{"compound": "CoNi", "space_group": "R-3m", "experiment": "CoNi (alloy, Fm-3m): saturation moment per atom = 1.235 μB (magnetic induction)", "method": "DFT-PBEsol", "magnetic moment per atom [Bohr magnetons per atom]": 1.14}
{"compound": "Mn2CoGa", "space_group": "P4mm", "system": "on the lattice of Mn2CoAl", "experiment": "unstrained Mn2CoGa (F-43m): saturation moment per atom = 0.495 μB (polycrystal, 5 K, SQUID)", "method": "PBEsol+SOC", "magnetic moment per atom [Bohr magnetons per atom]": 1.69}
{"compound": "TaCo2Ga", "space_group": "Fm-3m", "system": "-1.2% biaxial strain in the (001) plane", "method": "DFT (LDA)", "magnetic moment per atom [Bohr magnetons per atom]": 0.34}
{"compound": "B20 CrGe", "space_group": "P213", "method": "HSE12", "magnetic moment per atom [Bohr magnetons per atom]": 1.86}